DFT results

crystal  space group  system  theory  remark  theoretical band gap [eV]  lab value
MnTiF6  R-3  -  DFT-HSE06  -  4.0  -
gamma′-Pt3Al  -  -1.2% (001) biaxial strain  DFT-r2SCAN  -  0.0  -
SrPdBr6  R-3  -  DFT-HSE06  -  1.8  -
In2GaAs2P  Cm  -  DFT-PBEsol  doubtful: the gap is so narrow that the bands may be crossed or inverted  0.1  -
AgBr  P4_2/mnm  -  sX-LDA  -  2.5  AgBr (Fm-3m): band gap 2.5 eV (powder, UV-vis diffuse reflectance)
Ag2TiS3  Cmc21  -  DFT-HSE06  -  1.2  -
Ag2Au2SnPbO4  C2  +0.5% biaxial strain in the (001) plane  DD-r²SCANH  -  1.8  -
CsLi2BiBr6  R-3  -  SCAN0  -  5.1  -
GaO  Imm2  -  DFT-HSE06  -  2.8  -
orthorhombic CsPbBr3  -  under uniaxial strain of +0.8% in the [001] direction  DFT-HSE06  -  3.8  -
In7P2As5  R3m  -  vdW-DF-cx  -  0.0  -
TiW2  I4/mmm  -  r²SCAN+rVV10  -  0.0  -
ScAgSSe  R3m  -  r²SCANh  -  2.0  -
Ir  -  under uniaxial strain of -0.8% in the [110] direction  HISS  -  0.0  unstrained Ir (Fm-3m): band gap 0 eV (a metal, no gap)
Cu2CdSnS2Te2  Fmm2  -  DFT-HSE06  -  0.6  -
ZrVBr6  P-31m  external pressure of 4.5 GPa  DFT (LDA)  -  0.0  -
NbAg4  I4/m  -  vdW-DF2  -  0.0  -
Li2SrTiO4  I-42m  -  sX-LDA  -  6.6  -
In3Ga2N4As  R3m  +2.25% uniaxial strain along [0001], other dimensions held  DFT (LDA)  -  0.0  -
TlNbO4  P2/c  -  evGW0@r²SCAN  -  3.7  -
SrTeF6  Fm-3m  -  DFT-HSE06  -  5.7  -
BeZnTe2  R3m  (0001) biaxial strain, ε∥ = +4.5%, ε⊥ = 0  DFT-HSE06  -  2.5  -
GePb2Te3  P-3m1  external pressure of 2 GPa  DFT-r2SCAN  -  0.8  -
TaV2Mn  Immm  -  DFT-HSE06  -  0.0  -
Cs2SrMnI2Br4  I4/mmm  -  optB88-vdW+U+SOC  -  3.2  -
In5AlP4As2  P3m1  -  DFT-HSE06  -  1.3  -
YSc2In2N5  R-3m  (0001) biaxial strain, ε∥ = -2.25%, ε⊥ = 0  DFT-r2SCAN  -  1.6  -
Ca2RhCuGa  Imm2  external pressure of 1.5 GPa  DFT-r2SCAN  -  0.0  -
antifluorite Li2Te  -  -1.5% (001) biaxial strain  rev-vdW-DF2  -  2.4  -
O3-LiMoO2  -  external pressure of 4 GPa  DFT-PBEsol  -  0.0  -
L12 NbRh3  -  -2% (111) biaxial strain  DFT-HSE06  -  0.0  -
Y2AgF8  C2/m  lattice fixed to that of La2AgF8  DFT-HSE06  -  0.0  -